Computed values

With DFT-PBE, we obtain for Au2Ga2S3Se [Pm] a V/N of 19.4 Å³/atom. With PBE+D3(BJ), we obtain for Se3TeW2 [P-3m1] (P-3m1 site ordering, fraction of unlike pairs = 6%) a mass density of 9.690 g/cc, a nearest-neighbor distance averaged over all atoms of 2.571 angstrom, an a-axis length of 3.333 angstrom and a c of 26.08 angstrom. Calculations on rocksalt scandium nitride [Fm-3m] with DFT-PBE yield an a-axis length of 4.510 angstrom, a mass density of 4.269 g/cc, a nearest-neighbor distance averaged over all atoms of 2.255 angstrom and a minimum distance from Sc to any other atom of 2.255 angstrom. As measured, it has a = 4.5 Å (rock salt) and a density of 4.21 g/cm³ (cubic, theoretical (fully dense) density). With PET-OMat-S (machine-learned potential), we obtain for Si5Sn [P3m1] a polycrystalline shear modulus in the Voigt-Reuss-Hill approximation of 47.46 GPa, a modulus of elasticity (Hill average) of 117.2 GPa, an elastic stiffness constant C11 of 141.8 GPa, an elastic stiffness constant C12 of 40.47 GPa, an elastic stiffness constant C13 of 35.37 GPa and an elastic stiffness constant C33 of 156.3 GPa. With DFT (r2SCAN), we obtain for HfKLaO6Ti [F-43m] (external pressure of 6 GPa) a V/N of 12.4 Å³/atom. With LDA (VWN), we obtain for AuGaLi [F-43m] (using the AuZnGa cell parameters) a density of states within about 0.2 eV of the Fermi energy of 0.432 states/eV per atom and a mean magnitude of the group velocity on the Fermi surface of 8.638 10⁵ m/s. Calculations on BaO4OsSr [I4mm] with DFT-PBEsol yield a formation energy of -2.11 eV per atom. Calculations on Ruddlesden-Popper Ba2SnO4 [I4/mmm] with DFT-PBEsol yield a V/N of 16.4 Å³/atom. In experiments on Ba2SnO4 (I4/mmm), the volume is 16.17 Å³/atom (diffraction). Calculations on CoNiGeSi [Pm] with DFT-PBEsol yield a density of states within about 0.2 eV of the Fermi energy of 0.369 states/eV per atom. Calculations on Hg3KO2 [Pmma] with PBE+D3 (remark: doubtful: it includes the strain energy of another functional's geometry) yield a formation energy of -0.14 eV per atom. With optB88-vdW, we obtain for rocksalt silver fluoride [Fm-3m] (-1.2% uniaxial strain parallel to [001]) (remark: doubtful) a density of states within about 0.2 eV of the Fermi energy of 0.138 states/eV per atom. Calculations on Na2CaZnF6 [P4/mmm] with PET-MAD-S 1.6 (machine-learned potential) yield a V/N of 14.8 Å³/atom. Calculations on Mg4STe3 [P-4m2] (biaxially strained by -0.75% in the (001) plane) with DFT-PBE yield an a-axis length of 4.445 angstrom, a c of 12.56 angstrom, a mass density of 3.426 g/cc, a nearest-neighbor distance averaged over all atoms of 2.694 angstrom, a shortest S–X distance (X in the first shell) of 2.534 angstrom and a longest S–X distance (X = first-shell neighbor) of 2.534 angstrom. With DFT (LDA), we obtain for rhombohedral barium titanate [R3m] a formation energy of -3.48 eV per atom. Experimentally, BaTiO3 (P4mm) has a formation enthalpy of -1659.8 kJ/mol (298 K). With PET-OMat-S (machine-learned potential), we obtain for TaMoCo6 [P4/mmm] a bulk modulus K of 226 GPa. Calculations on MgPbSSe [P3m1] (using the MgCdSSe cell parameters) with GW (G₀W₀@PBE) yield a calculated Eg (direct) of 1.987 eV. Calculations on stishovite (silica) (external pressure of 1.5 GPa) with DFT (LDA) (remark: doubtful: it includes the strain energy of another functional's geometry) yield a ΔH relative to Fd-3m of -95.30 meV per atom. Calculations on manganese sulfide [R-3m] with DFT-PBEsol yield a hole effective mass mh* harmonically averaged over directions of 0.215 m_e and a highest spin magnetic moment among all atomic sites of 3.935 μB. Measurements on MnS (α, Fm-3m) find an ordered moment of 5 μB (for Mn, 4.2 K). Calculations on BaCaHf2O6 [P4/mmm] (at 10 GPa) with DFT (r2SCAN) yield a V/N of 13.3 Å³/atom. Calculations on CoMnNiPt [Pmmm] (biaxially strained by +1.5% in the (001) plane) with DFT-PBE yield a density of states within about 0.2 eV of the Fermi energy of 1.158 states/eV per atom, a mean magnitude of the group velocity on the Fermi surface of 2.771 10⁵ m/s, a spin polarisation near the Fermi level of -17.73 %, a highest spin magnetic moment among all atomic sites of 3.213 μB, a strain energy of 2.283 meV per atom and a mean in-plane stress (negative in compression) of 2.724 GPa. Calculations on O6Pb2SnTi [P4/mmm] (external pressure of 10 GPa) with GLLB-SC yield a calculated Eg (direct) of 3.335 eV. Calculations on CrZrN2 [P4/mmm] with PET-OMat-S (machine-learned potential) yield a polycrystalline shear modulus in the Voigt-Reuss-Hill approximation of 125.8 GPa, a modulus of elasticity (Hill average) of 312.4 GPa, an elastic stiffness constant C11 of 370.2 GPa, an elastic stiffness constant C12 of 124.1 GPa, an elastic stiffness constant C13 of 101.5 GPa and an elastic stiffness constant C33 of 421.2 GPa. Calculations on Cd2S2SeSn2Te [Pmm2] with hybrid DFT (HSE06) yield a calculated E_gap of 0.00 eV. Calculations on GaInS2 [P-6m2] (biaxially strained by +2% in the (0001) plane) with PBE+D3 yield a calculated Eg (direct) of 0.596 eV. With PET-MAD-S 1.6 (machine-learned potential), we obtain for O2RbSc [P6_3/mmc] (biaxially strained by -3% in the (0001) plane) a strain energy of 23.69 meV per atom and a mean in-plane stress (negative in compression) of -9.110 GPa. With DFT-PBEsol, we obtain for Mg4SSeTe2 [Aem2] a formation energy of -1.05 eV per atom. Calculations on alpha-tungsten disilicide with PET-OMAD-S (machine-learned potential) yield a lowest zone-centre optic mode frequency (negative when imaginary) of 257.7 1/cm. With LAK, we obtain for a 2D sheet of InSbSeTe2 (both in-plane lattice constants changed by +1%) a calculated E_gap of 0.92 eV. With BLYP, we obtain for wurtzite HgS [P63mc] (-2.4% uniaxial strain along [11-20]) a lowest zone-centre optic mode frequency (negative when imaginary) of 24.54 1/cm. Calculations on AlAsGa3P3 [Cm] ((001) biaxial strain, ε∥ = +2.4%, ε⊥ = 0) with GFN1-xTB (tight binding) yield a strain energy of 11.38 meV per atom and a mean in-plane stress (negative in compression) of 3.207 GPa. With PBEsol+SOC, we obtain for MgIn [P-6m2] (remark: doubtful) a mean magnitude of the group velocity on the Fermi surface of 11.45 10⁵ m/s. With DFT-PBEsol, we obtain for GeNi2Si [Pmn2_1] (biaxially strained by +1% in the (010) plane) a calculated E_gap of 0.00 eV.